Calculated properties

DFT (r2SCAN) gives Cu₃Au₂Al₂ intermetallic [C2/m, no. 12] a plasma energy of 6.41 eV, an rms Fermi velocity ⟨v_F²⟩^(1/2) of 9.41 ×10⁵ m/s, a λ × ρ_0 of 11.8 ×10⁻¹⁶ Ω m², a minimum plasma frequency of 5.99 eV, an ω_p,max of 6.99 eV and a product of resistivity and electron mean free path along the most favourable axis of 10.4 ×10⁻¹⁶ Ω m².
DFT (r2SCAN) predicts that Zn2Pt2O7 [Fd-3m] has a plasma energy of 1.94 eV, an rms Fermi velocity ⟨v_F²⟩^(1/2) of 1.63 ×10⁵ m/s, a λ × ρ_0 of 22.7 ×10⁻¹⁶ Ω m² and a current spin polarization of -61 %.
DFT (r2SCAN) gives Ni3TeSe [P21/m] a plasma energy of 2.70 eV, an rms Fermi velocity ⟨v_F²⟩^(1/2) of 2.80 ×10⁵ m/s, a λ × ρ_0 of 20.6 ×10⁻¹⁶ Ω m², a minimum plasma frequency of 2.25 eV, an ω_p,max of 3.18 eV and a product of resistivity and electron mean free path along the most favourable axis of 14.9 ×10⁻¹⁶ Ω m².
r2SCAN+rVV10 gives Ca12P5N2 [C2/m] a plasma energy of 1.03 eV, an rms Fermi velocity ⟨v_F²⟩^(1/2) of 1.95 ×10⁵ m/s, a λ × ρ_0 of 101 ×10⁻¹⁶ Ω m², a minimum plasma frequency of 0.79 eV, an ω_p,max of 1.23 eV and a product of resistivity and electron mean free path along the most favourable axis of 70.7 ×10⁻¹⁶ Ω m².
DFT (r2SCAN) predicts that Sc₄GaSnN (scandium gallium tin nitride) [Cmcm, no. 63] has a plasma energy of 1.05 eV, an rms Fermi velocity ⟨v_F²⟩^(1/2) of 3.05 ×10⁵ m/s, a λ × ρ_0 of 148 ×10⁻¹⁶ Ω m², a minimum plasma frequency of 0.87 eV, an ω_p,max of 1.32 eV and a product of resistivity and electron mean free path along the most favourable axis of 101 ×10⁻¹⁶ Ω m².
DFT (r2SCAN) gives YPd₄Sn intermetallic [C2/m, no. 12] a plasma energy of 4.08 eV, an rms Fermi velocity ⟨v_F²⟩^(1/2) of 5.38 ×10⁵ m/s, a λ × ρ_0 of 17.2 ×10⁻¹⁶ Ω m², a minimum plasma frequency of 3.71 eV, an ω_p,max of 4.36 eV and a product of resistivity and electron mean free path along the most favourable axis of 15.0 ×10⁻¹⁶ Ω m².
DFT (r2SCAN) gives Sc₃PS₂ [Immm, no. 71] a plasma energy of 5.05 eV, an rms Fermi velocity ⟨v_F²⟩^(1/2) of 6.45 ×10⁵ m/s, a λ × ρ_0 of 13.2 ×10⁻¹⁶ Ω m², a minimum plasma frequency of 4.27 eV, an ω_p,max of 5.72 eV and a product of resistivity and electron mean free path along the most favourable axis of 10.9 ×10⁻¹⁶ Ω m².
DFT (r2SCAN) gives Hf2TiNi2Pd2P4 [Pm] a plasma energy of 0.90 eV, an rms Fermi velocity ⟨v_F²⟩^(1/2) of 1.95 ×10⁵ m/s, a λ × ρ_0 of 129 ×10⁻¹⁶ Ω m², a minimum plasma frequency of 0.69 eV, an ω_p,max of 1.02 eV and a product of resistivity and electron mean free path along the most favourable axis of 92.2 ×10⁻¹⁶ Ω m².
DFT (r2SCAN) predicts that Cu11Al9 [C2/m] has a plasma energy of 6.30 eV, an rms Fermi velocity ⟨v_F²⟩^(1/2) of 9.75 ×10⁵ m/s, a λ × ρ_0 of 12.5 ×10⁻¹⁶ Ω m², a minimum plasma frequency of 5.45 eV, an ω_p,max of 7.15 eV and a product of resistivity and electron mean free path along the most favourable axis of 9.79 ×10⁻¹⁶ Ω m².
DFT (r2SCAN) predicts that ZrCrAl₅ intermetallic [P4/mmm, no. 123] has a plasma energy of 4.89 eV, an rms Fermi velocity ⟨v_F²⟩^(1/2) of 6.65 ×10⁵ m/s, a λ × ρ_0 of 14.4 ×10⁻¹⁶ Ω m², a minimum plasma frequency of 4.74 eV, an ω_p,max of 5.17 eV and a product of resistivity and electron mean free path along the most favourable axis of 12.5 ×10⁻¹⁶ Ω m².
r2SCAN+rVV10 gives tantalum disulfide (TaS₂) [R3̄m, no. 166] a plasma energy of 4.69 eV, an rms Fermi velocity ⟨v_F²⟩^(1/2) of 5.99 ×10⁵ m/s, a λ × ρ_0 of 13.9 ×10⁻¹⁶ Ω m², a minimum plasma frequency of 1.34 eV, an ω_p,max of 5.67 eV and a product of resistivity and electron mean free path along the most favourable axis of 9.55 ×10⁻¹⁶ Ω m². In experiments on TaS2 (P63/mmc), the plasma energy is 2.98 eV (single crystal, in the basal plane, in-plane reflectivity).
DFT (r2SCAN) predicts that SrSnS₂F [P4/nmm, no. 129] has a plasma energy of 3.54 eV, an rms Fermi velocity ⟨v_F²⟩^(1/2) of 7.61 ×10⁵ m/s, a λ × ρ_0 of 29.9 ×10⁻¹⁶ Ω m², a minimum plasma frequency of 0.09 eV, an ω_p,max of 4.34 eV and a product of resistivity and electron mean free path along the most favourable axis of 20.0 ×10⁻¹⁶ Ω m².
DFT (r2SCAN) gives La₂NiAu₂ intermetallic [C2/m, no. 12] a plasma energy of 3.17 eV, an rms Fermi velocity ⟨v_F²⟩^(1/2) of 4.16 ×10⁵ m/s, a λ × ρ_0 of 21.5 ×10⁻¹⁶ Ω m², a minimum plasma frequency of 2.65 eV, an ω_p,max of 3.65 eV and a product of resistivity and electron mean free path along the most favourable axis of 16.2 ×10⁻¹⁶ Ω m².
DFT (r2SCAN) gives RhIr₂Te₆ (rhodium iridium telluride) [C2/m, no. 12] a plasma energy of 2.29 eV, an rms Fermi velocity ⟨v_F²⟩^(1/2) of 4.73 ×10⁵ m/s, a λ × ρ_0 of 47.4 ×10⁻¹⁶ Ω m², a minimum plasma frequency of 1.35 eV, an ω_p,max of 2.89 eV and a product of resistivity and electron mean free path along the most favourable axis of 32.4 ×10⁻¹⁶ Ω m².
DFT (r2SCAN) gives CuZn intermetallic [Pnma, no. 62] a plasma energy of 8.86 eV, an rms Fermi velocity ⟨v_F²⟩^(1/2) of 11.5 ×10⁵ m/s, a λ × ρ_0 of 7.58 ×10⁻¹⁶ Ω m², a minimum plasma frequency of 8.37 eV, an ω_p,max of 9.64 eV and a product of resistivity and electron mean free path along the most favourable axis of 6.86 ×10⁻¹⁶ Ω m².
r2SCAN+rVV10 gives BaIrAuBi₂ intermetallic [P2₁/m, no. 11] a plasma energy of 3.82 eV, an rms Fermi velocity ⟨v_F²⟩^(1/2) of 5.61 ×10⁵ m/s, a λ × ρ_0 of 20.3 ×10⁻¹⁶ Ω m², a minimum plasma frequency of 2.64 eV, an ω_p,max of 4.33 eV and a product of resistivity and electron mean free path along the most favourable axis of 16.6 ×10⁻¹⁶ Ω m².
r2SCAN+rVV10 gives HfTi₂Se₆ (hafnium titanium selenide) [P3̄1m, no. 162] a plasma energy of 0.52 eV, an rms Fermi velocity ⟨v_F²⟩^(1/2) of 2.40 ×10⁵ m/s, a λ × ρ_0 of 508 ×10⁻¹⁶ Ω m², a minimum plasma frequency of 0.21 eV, an ω_p,max of 0.61 eV and a product of resistivity and electron mean free path along the most favourable axis of 377 ×10⁻¹⁶ Ω m².
DFT (r2SCAN) predicts that SrY₃Fe intermetallic [Pm3̄m, no. 221] has a plasma energy of 2.94 eV, an rms Fermi velocity ⟨v_F²⟩^(1/2) of 3.85 ×10⁵ m/s, a λ × ρ_0 of 22.6 ×10⁻¹⁶ Ω m² and a current spin polarization of 20 %.
DFT (r2SCAN) predicts that NiIrGaAl [P4mm] has a plasma energy of 4.96 eV, an rms Fermi velocity ⟨v_F²⟩^(1/2) of 5.85 ×10⁵ m/s, a λ × ρ_0 of 12.3 ×10⁻¹⁶ Ω m², a minimum plasma frequency of 4.93 eV, an ω_p,max of 5.03 eV and a product of resistivity and electron mean free path along the most favourable axis of 10.6 ×10⁻¹⁶ Ω m².
DFT (r2SCAN) gives Hf₅CuSn₃ intermetallic [P6₃/mcm, no. 193] a plasma energy of 2.79 eV, an rms Fermi velocity ⟨v_F²⟩^(1/2) of 2.72 ×10⁵ m/s, a λ × ρ_0 of 19.1 ×10⁻¹⁶ Ω m², a minimum plasma frequency of 2.11 eV, an ω_p,max of 3.80 eV and a product of resistivity and electron mean free path along the most favourable axis of 11.0 ×10⁻¹⁶ Ω m².
DFT (r2SCAN) predicts that Pt₄Sb₃As [P6̄m2, no. 187] has a plasma energy of 5.67 eV, an rms Fermi velocity ⟨v_F²⟩^(1/2) of 7.36 ×10⁵ m/s, a λ × ρ_0 of 12.1 ×10⁻¹⁶ Ω m², a minimum plasma frequency of 5.24 eV, an ω_p,max of 5.88 eV and a product of resistivity and electron mean free path along the most favourable axis of 11.3 ×10⁻¹⁶ Ω m².
DFT (r2SCAN) gives Au7InAl2 [I4/mmm] a plasma energy of 6.85 eV, an rms Fermi velocity ⟨v_F²⟩^(1/2) of 11.8 ×10⁵ m/s, a λ × ρ_0 of 12.7 ×10⁻¹⁶ Ω m², a minimum plasma frequency of 4.68 eV, an ω_p,max of 7.71 eV and a product of resistivity and electron mean free path along the most favourable axis of 10.2 ×10⁻¹⁶ Ω m².
DFT (r2SCAN) predicts that Ti2InS [R3m] has a plasma energy of 3.17 eV, an rms Fermi velocity ⟨v_F²⟩^(1/2) of 2.98 ×10⁵ m/s, a λ × ρ_0 of 15.8 ×10⁻¹⁶ Ω m², a minimum plasma frequency of 1.90 eV, an ω_p,max of 3.64 eV and a product of resistivity and electron mean free path along the most favourable axis of 12.3 ×10⁻¹⁶ Ω m².
DFT (r2SCAN) gives Sc₂MgC (scandium magnesium carbide) [R3̄m, no. 166] a plasma energy of 2.15 eV, an rms Fermi velocity ⟨v_F²⟩^(1/2) of 3.14 ×10⁵ m/s, a λ × ρ_0 of 35.0 ×10⁻¹⁶ Ω m², a minimum plasma frequency of 1.38 eV, an ω_p,max of 2.45 eV and a product of resistivity and electron mean free path along the most favourable axis of 27.8 ×10⁻¹⁶ Ω m².